Computed values

Q: What does HSE give for the (11-20) surface of Cd3S2Se (P3m1) (8.5 Å film)?
A: The CBM depth below vacuum is 4.0 eV.

Task: estimate the MACE-MPA-0 (machine-learned potential) result for a (100) slab of orthorhombic B$_{3}$NP$_{2}$ (Imm2, No. 44) (4.5 Å thick film).
Answer: surface energy γ 1.2 J/m^2

Q: What does PET-OMat-S (machine-learned potential) give for a Cd-on-Al substitution (CdAl) (site 2 of 6) in monoclinic Al$_{3}$PAs$_{2}$ (Cm, No. 8) (on 1 of 18 sublattice sites)?
A: The substitution energy E$_{sub}$ is 1.3 eV.

Task: estimate the GGA-PBE result for a (100) slab of tetragonal ZrAl$_{3}$ (4.0 Å thick film).
Answer: nearest-neighbor distance averaged over all atoms 2.723 Å, film thickness measured between the outermost atomic centers 3.052 Å and minimum interatomic distance 2.596 Å

Task: estimate the AM05 result for the (111) surface of Cs2SnI6 (Fm-3m) (7.0 Å film) (remark: doubtful: it includes the strain energy of another functional's geometry).
Answer: surface energy γ 0.1 J/m^2

Q: What does GGA-PBEsol give for a neutral O vacancy (next to 1 Mg and 3 Zn) in MgZnO2 (R3m) (28-atom cell, from the pure elements)?
A: The defect formation energy is 4.3 eV.

Q: What does GGA-PBEsol give for a (100) slab of orthorhombic ordered Ta$_{0.5}$Nb$_{0.5}$N (Imm2, No. 44) (7.3 Å thick film)?
A: The electron work function is 4.3 eV.

Task: estimate the PW91 result for a (11$\bar{2}$0) slab of hexagonal La$_{3}$ScGe$_{3}$ (P$\bar{6}$m2, No. 187) (11.7 Å thick film).
Answer: N(E) within ~0.2 eV of E$_{F}$ 0.657 states/eV per atom

Task: estimate the r²SCAN result for a neutral missing O atom (VO) (site 3 of 4) in trigonal Mg$_{4}$GeSiO$_{8}$ (P3m1, No. 156) (28 atoms per supercell).
Answer: calculated max. energy gap near E$_{F}$ 3.863 eV and calculated HOMO-LUMO gap 3.863 eV

Q: What does HSE06@PBE give for a neutral missing O atom (VO) (site 5 of 6) in trigonal MgZn$_{2}$O$_{3}$ (P3m1, No. 156) (36 atoms per supercell)?
A: The calculated max. energy gap near E$_{F}$ is 1.711 eV and the calculated HOMO-LUMO gap is 1.711 eV.
Experimentally, MgZn2O3 (alloy, P63mc) has a band gap of 3.99 eV (film, optical transmission).

Q: What does PBE+U give for a Sb-on-S substitution (SbS) (site 3 of 3) in trigonal ZrTiS$_{3}$Se (P3m1, No. 156) (on 1 of 12 sublattice sites) (remark: doubtful)?
A: The cell spin magnetic moment is 0.004 μ_B and the largest atomic spin magnetic moment is 0.001 μ_B.

Task: estimate the SevenNet-l3i5+D3(BJ) (machine-learned potential) result for a neutral missing N atom (VN) (site 3 of 3) in trigonal Al$_{5}$GaN$_{6}$ (P31m, No. 157) (36 atoms per supercell, pure elements as reference).
Answer: defect formation energy 5.8 eV

Task: estimate the GGA-PBEsol result for SnGeSb2SeTe4 (Cm).
Answer: formation energy -0.1 eV/atom

Q: What does rigid-ion Morse (force field) give for BaSr2Zr3O9 (P-3m1) (remark: doubtful: the cell and its end members may not have kept one structure)?
A: The ΔH$_{mix}$ relative to BaZrO$_{3}$ (Pm$\bar{3}$m) and SrZrO$_{3}$ (Pm$\bar{3}$m) is 0.389 meV per atom.

Q: What does GGA-PBEsol give for a neutral missing N atom (VN) (next to 5 Nb and 1 Ta) in orthorhombic ordered Ta$_{0.25}$Nb$_{0.75}$N (Pmm2, No. 25) (32 atoms per supercell, pure elements as reference)?
A: The defect formation energy is 3.1 eV.

Q: What does GGA-PBEsol give for a neutral missing Na atom (VNa) in hexagonal Na$_{2}$CdSn (P6$_{3}$/mmc, No. 194) (32 atoms per supercell)?
A: The average displacement of first-nearest-neighbor atoms away from the defect site is -0.162 Å and the maximum host-atom displacement is 0.568 Å.